Computed values

B3LYP predicts that ThMn12-type titanium beryllide has a volume of 8 Å3/atom.
revTPSS predicts that Rb<sub>2</sub>CuVS<sub>4</sub> (Fddd) has a ΔE<sub>f</sub> of -1.0 eV atom⁻¹.
r2SCANh gives manganese(II,III) oxide (Mn<sub>3</sub>O<sub>4</sub>) (I4<sub>1</sub>/amd) (geometry optimized at the r²SCAN+U level) a calculated minimum direct band gap of 2.20 eV.
DD-RSH-CAM with spin-orbit coupling predicts that tetragonal BiOBr (P4/nmm) (on the r2SCAN+rVV10 structure) has a calculated electronic band gap of 3.1 eV. In experiments on it, the optical gap is 2.84 eV (Tauc plot).
PBEsol+U predicts that corundum-type Co<sub>4</sub>Nb<sub>2</sub>O<sub>9</sub> (structure from r2SCAN with the rVV10 vdW correction) (remark: on the structure from r²SCAN+rVV10, of the electrons alone, at long wavelengths) has an index of refraction (n) of 2.51 and an optical anisotropy Δn of 0.112.
MS2 gives defect chalcopyrite HgIn<sub>2</sub>Te<sub>4</sub> a ΔE<sub>f</sub> of -0.3 eV atom⁻¹.
vdW-DF-cx predicts that Zr3Al (Pm-3m) has a cell parameter a of 4.338 Å. In experiments on it, a = 4.372 Å (Cu3Au type).
revPBE gives LuNi (Pnma) a ΔE<sub>f</sub> of -0.5 eV atom⁻¹. In the lab, it shows a formation enthalpy of -94.59 kJ/mol (powder, high-temperature direct synthesis calorimetry).
PBE0 gives barium copper sulfur fluoride (BaCuSF) (P4/nmm) a calculated electronic band gap of 3.5 eV. Measurements on it find a band gap of 3.2 eV (P4/nmm, 298 K, bulk, undoped).
MS2 predicts that pyrochlore La2Hf2O7 (Fd-3m) has a volume of 14 Å3/atom.
r2SCAN+D4 gives C15 HfZn<sub>2</sub> a ΔE<sub>f</sub> of -0.3 eV atom⁻¹.
r2SCAN gives Eu2W3O12 (C2/c) a cell parameter a of 7.678 Å, a cell length b of 11.409 Å, a lattice parameter c of 11.497 Å and an angle between the a and c axes of 109.32 degrees.
rVV10 predicts that iridium disulfide (IrS<sub>2</sub>) (Pnma) has a ΔE<sub>f</sub> of -0.4 eV atom⁻¹. As measured, it has a formation enthalpy of -138 kJ/mol, or -0.4768 eV/atom.
RPBE predicts that alpha-cobalt (P6<sub>3</sub>/mmc) has a volume of 11 Å3/atom. Experiment gives it a volume of 11.07 Å³/atom (diffraction).
r2SCAN predicts that alpha-tin (Fd-3m) has a C33 of 66.2 GPa, a C44 of 32.5 GPa and a C66 of 32.5 GPa. Measurements on it find a C44 of 36.2 GPa (semiconducting form).
HSE06+D3 predicts that silicon pyrophosphate (SiP<sub>2</sub>O<sub>7</sub>) (Pa-3) has a cell parameter a of 7.628 Å. Measurements on it find a = 7.48 Å (K6_1 type).
RPBE gives rock-salt SrSe (Fm-3m) a ΔE<sub>f</sub> of -2.0 eV atom⁻¹. When it is measured, the formation enthalpy is -385.8 kJ/mol (298 K).
optB86b-vdW gives trichromium silicide (Cr<sub>3</sub>Si) (Pm-3n) a G (polycrystalline average) of 158 GPa, an E (polycrystalline average) of 393 GPa, an aggregate Poisson's ratio of 0.245, a C11 of 497 GPa, a C12 of 136 GPa and a C13 of 136 GPa. Experiment gives it a shear modulus of 137 GPa, a Young's modulus of 350 GPa, a Poisson's ratio of 0.286, a C11 of 415.5 GPa (single crystal, ultrasonic wave speeds) and a C12 of 98.7 GPa.
r2SCAN+D3 predicts that antifluorite magnesium stannide has a high-frequency dielectric constant ε<sub>∞</sub> of 14.9. As measured, Mg2Sn (Fm-3m) has an electronic permittivity of 15.5.
revPBE predicts that fluorite terbium dioxide (4f in valence) (remark: in its own antiferromagnetic order) has a net magnetization of 0.0 μ_B/atom.
r2SCANh gives Ta<sub>4</sub>AlC<sub>3</sub> MAX phase a K<sub>0</sub> of 255 GPa. In experiments on it, the bulk modulus is 261 GPa (high-pressure X-ray diffraction).
PBE gives Rb<sub>5</sub>Li<sub>6</sub>B<sub>11</sub>O<sub>22</sub> (C2) a ΔE<sub>f</sub> of -2.3 eV atom⁻¹.
B3LYP gives Ag3VO4 (C2/c) a calculated minimum direct band gap of 3.05 eV.
HSEsol predicts that rock-salt TiN (Fm-3m) has a net magnetization of 0.0 μ_B/atom.